Simulation summary

YNbO4 (P-4m2) / GW (G₀W₀@PBEsol) / calculated bandgap energy 3.0 eV; vs lab value: YNbO4 (C2/c): optical gap = 4.3 eV (luminescence excitation spectrum)
rhombohedral Al<sub>2</sub>Te<sub>3</sub> (R3, #146), [1-100], [0001] shear strain component = +1.5% / HSE06@PBE / calculated bandgap energy 1.3 eV; vs lab value: unstrained Al2Te3 (phase not stated): band gap = 2.4 eV
ferroelectric orthorhombic ZrO<sub>2</sub>, -1.2% uniaxial deformation along [100] / r2SCAN / calculated bandgap energy 4.3 eV; vs lab value: ZrO2 (phase not stated): band gap = 5.8 eV (gate oxide)
trigonal La<sub>2</sub>Y<sub>2</sub>Lu<sub>2</sub>O<sub>9</sub> (P3m1, #156), +2.4% uniaxial deformation along [0001] / HSEsol / calculated bandgap energy 5.0 eV
rhombohedral Ge<sub>5</sub>SiN<sub>8</sub> (R-3m, #166), (10-10) biaxial strain, ε<sub>∥</sub> = +2%, ε<sub>⊥</sub> = 0 / HSE06@PBE / calculated bandgap energy 3.0 eV
orthorhombic Sc<sub>6</sub>AlN<sub>7</sub> (Immm, #71) / PBE / calculated bandgap energy 0.2 eV
orthorhombic CdZnSe<sub>2</sub> (Pmn2<sub>1</sub>, #31) / HSE06@PBE / calculated bandgap energy 1.5 eV; vs lab value: CdZnSe2 (alloy, F-43m): band gap = 2.1 eV (experimental value quoted from Adachi's 2009 compilation)
cubic K<sub>6</sub>NBr<sub>3</sub> (Fm-3m, #225), constrained to the K<sub>6</sub>NI<sub>3</sub> lattice / PBEsol+D3 / calculated bandgap energy 0.0 eV
A7 Sb, +1% uniaxial deformation along [11-20] / PBE / calculated bandgap energy 0.0 eV; vs lab value: unstrained Sb (amorphous): band gap = 0.1 eV
cubic perovskite YAlO3 (Pm-3m), at 7.5 GPa / PBE / calculated bandgap energy 3.0 eV
rhombohedral CdMnO<sub>2</sub> (R3m, #160) / PBE (remark: not the ground state) / calculated bandgap energy 0.0 eV
Ge3Sn (P-4m2), +2% biaxial strain in the (100) plane / WC / calculated bandgap energy 0.0 eV
hexagonal TiC (P6<sub>3</sub>/mmc, #194), ε<sub>biax</sub> = -1% in the (10-10) plane / PBE / calculated bandgap energy 0.0 eV
tetragonal KNbO<sub>2</sub>S (P4mm, #99) / PW91 / calculated bandgap energy 1.6 eV
NaCl-type RbI, at 4.5 gigapascals / PBE0@PBE / calculated bandgap energy 6.1 eV; vs lab value: RbI (rocksalt, Fm-3m) at ambient pressure: band gap = 6.1 eV
sulvanite Cu<sub>3</sub>NbTe<sub>4</sub> / MS2 / calculated bandgap energy 1.0 eV